Ag7CuAs4O14Cl (Cc): calculated and measured properties

Volume: calculated: DFT-r2SCAN 14.15 Å³/atom | measured: 14.18 Å³/atom (diffraction)